Simulation summary

r2SCAN gives a (110) surface slab of Cr2Al (~8 Å thick, outermost Al replaced by Tl) a workfunction of 4.64 eV. PBE predicts that N_O (site 3 of 3) in KLaTi2O6 (space group Amm2) (substituted fraction x = 1/18) has an a of 7.907 angstrom, a b lattice parameter of 5.588 angstrom, a lattice parameter c of 5.603 angstrom, an avg. dopant–NN distance (2 neighbors) of 1.960 angstrom and a per-atom volume change ΔV/V_0 of 0.646 %. As measured, bulk Zr0.5Ti0.5O2 (alloy, Pbcn) has a band gap of 3.65 eV (diffuse reflectance at room temperature). PBEsol gives the ordered Zr0.5Ti0.5O2(1 0 0) surface (space group C2/m) (thickness t = 18.2 Å) a calculated bandgap energy of 3.06 eV. PBEsol predicts that a neutral Ti vacancy (site 2 of 2) in Ti2Mo2C3 (space group R3m) (28-atom cell) has a mean radial displacement of the defect's first coordination shell (positive outward) of -0.047 angstrom and a maximum host-atom displacement Δr_max of 0.094 angstrom. PBEsol predicts that the ZrTaC2(1 1 0) surface (space group P4/mmm) (thickness t = 9.2 Å) has a workfunction of 3.42 eV. PBE predicts that P_O (2-fold site) in BaSr2MgGe2O8 (space group P-3m1) (substituted fraction x = 1/16) has a total magnetization of the cell of 1 μ_B and a maximum spin magnetic moment on a single atom of 0.298 μ_B. Experiment gives SbAs (R-3m) a volume of 25.35 Å³/atom (diffraction). MACE-MPA-0 (machine-learned potential) gives SbAs (space group R3m) a volume of 27.3 Å3/atom. PBEsol gives the MnFeCo2(0 1 0) surface (space group Immm) (thickness t = 4.1 Å) a workfunction of 4.58 eV. HSEsol predicts that ordered MgS0.5Se0.5 (space group P3m1) has a calculated largest energy gap near the Fermi level of 3.680 eV and a calculated gap between the highest occupied and lowest unoccupied levels of 3.680 eV. PBE gives the (110) surface of Mn2CoNi (space group P4/mmm) (6.1 Å film) a DOS within ~0.2 eV of E_F of 1.075 states/eV per atom, a spin polarization around the Fermi energy of 22.86 % and a maximum spin magnetic moment on a single atom of 3.548 μ_B. PET-MAD-S 1.6 (machine-learned potential) predicts that the ordered PbSe0.5Te0.5(1 1 0) surface (space group P4mm) (thickness t = 9.5 Å) has a surface energy per unit area of 0.24 J m-2. PBE gives the orthorhombic SrCuO2(0 0 1) surface (thickness t = 4.0 Å) a surface energy per unit area of 0.76 J m-2. PBEsol predicts that Hg2Al3InTe8 (space group C2) has an enthalpy of formation of -0.32 eV/atom. PBEsol gives Zr2TiMoSi8 (space group P2) a DOS within ~0.4 eV of E_F of 0.332 states/eV per atom. r2SCAN gives ordered TlSe0.25S0.75 (space group Fmm2) a hole eff. mass (directional harmonic avg.) of 0.543 m_0 and a mixing enthalpy with respect to I4/mcm TlSe and I4/mcm TlS of 3.180 meV per atom. PBEsol predicts that ordered PbSe0.5S0.5 (space group P4/mmm) (remark: doubtful: the cell and its end members may not have kept one structure) has a mixing enthalpy with respect to Fm-3m PbS and Fm-3m PbSe of 12.94 meV per atom. CHGNet 0.3.0 (machine-learned potential) gives PbAl2HfO6 (space group P-3m1) a volume of 12.3 Å3/atom. LDA predicts that the Ge2SiC(11-20) surface (space group P3m1) (thickness t = 3.5 Å) has a workfunction of 4.44 eV. As measured, KCl (Fm-3m) has a surface energy of 0.11 J/m² (298 K). PBEsol gives the CsCl-type KCl(1 1 0) surface (thickness t = 13.2 Å) a surface energy per unit area of 0.21 J m-2. PBE+D3(BJ) predicts that ordered WS0.5Se1.5 (space group P2/m) has a hole eff. mass (directional harmonic avg.) of 0.804 m_0. PBEsol gives the 1T-Li2MnO2(0001) surface (thickness t = 5.2 Å) an ionization potential (IP) of 1.70 eV. r2SCAN gives P_O (site 3 of 3) in Na14Mn2O9 (space group P-3) (substituted fraction x = 1/9) (remark: doubtful: it includes the strain energy of another functional's geometry) a substitution energy of 4.63 eV. PBE predicts that a 2D sheet of ordered W0.5Mo0.5O2 (space group Cm) (layer number N = 1) has an ionization potential (IP) of 6.57 eV. PBE gives a 2D sheet of BiSbSeTe2 (space group P21/m) (thickness of 2 layers) an electron affinity (EA) of 4.45 eV.